crystal & symmetry & theory & average volume per atom [A^3/atom] & lab value \\
\hline
Ca$_{2}$HgC$_{3}$N$_{6}$ & C2/m & PBEsol & 14.2 & - \\
silver thioaluminate & Ama2 & HSE06 & 21.5 & AgAlS2 (P3m1): volume = 18.14 Å³/atom (diffraction) \\